Simulation summary

1. magnesium aluminum gallium oxide Mg2Al3GaO8 in #166: DFT (LDA) calculated E_gap 4.50 eV
2. manganese sulfide MnS2 in #164, ultrathin sheet, thickness of 2 layers: SCAN+rVV10 calculated E_gap 0.47 eV [observed: bulk MnS2 (Pa-3): band gap 2.0 eV (approximate value quoted from Zhou et al.)]
3. CoAsO4 in C2/m: TASK calculated E_gap 1.83 eV
4. AlGa2Si3P3 in #8: hybrid DFT (HSE06) calculated E_gap 1.70 eV
5. Na2SnGeF4Br2 in #6: hybrid DFT (HSE06) calculated E_gap 4.36 eV
6. ordered LaSe0.75S1.25 in #1: r2SCANh calculated E_gap 1.05 eV
7. BaH4O2Br2 in #15: hybrid DFT (HSE06) calculated E_gap 5.67 eV
8. Ra2SrPo3 in P-3m1, (10-10) surface, 4.4 Å film: hybrid DFT (HSE06) calculated E_gap 0.63 eV
9. MnSnS4 in P2/m, sheet, 2 layers: PBEsol+DMFT calculated E_gap 0.34 eV
10. Sr3SSe2 in #164: hybrid DFT (HSE06) calculated E_gap 3.14 eV
11. lanthanum rhodium phosphide LaRh2P2 in #129: hybrid DFT (HSE06) calculated E_gap 0.00 eV
12. Ca6Zn5Sn in Immm: r2SCAN+D3(BJ) calculated E_gap 0.00 eV
13. Hf2AlN in R-3m, (11-20) surface, 4.7 Å film: hybrid DFT (HSE06) calculated E_gap 0.00 eV
14. Y2RhAl4Ge2 in I4/mmm, (100) surface, 8.3 Å film: hybrid DFT (HSE06) calculated E_gap 0.00 eV
15. Ruddlesden-Popper Ba2ZrO4 in I4/mmm: hybrid DFT (HSE06) calculated E_gap 4.62 eV
16. yttrium indium nitride Y2InN in #63, (001) surface, thickness t = 9.6 Å: hybrid DFT (HSE06) calculated E_gap 0.00 eV
17. scandium indium gallium nitride Sc2In2GaN5 in #12: hybrid DFT (HSE06) calculated E_gap 2.53 eV
18. Hf3MnIr2 in P4/mmm, (110) surface, 4.6 Å film: hybrid DFT (HSE06) calculated E_gap 0.00 eV
19. Cs2PtI2Br2 in #25: DFT (r2SCAN) calculated E_gap 1.81 eV
20. calcium manganese fluoride CaMnF6 in #12, (100) surface, thickness t = 7.8 Å: hybrid DFT (HSE06) calculated E_gap 5.26 eV
21. intermetallic SrAu2ZnGa in #119, (100) surface, thickness t = 8.6 Å: hybrid DFT (HSE06) calculated E_gap 0.00 eV
22. intermetallic Sc4IrCoNi2 in #166: DFT-PBEsol calculated E_gap 0.00 eV
23. ZrRu2Si2, (100) film, about 8 Å thick (on the ordered crystal's own axes), with Pd for the outermost Ru: hybrid DFT (HSE06) calculated E_gap 0.00 eV
24. BaPtAuBiSb in P21/m: MS0 calculated E_gap 0.00 eV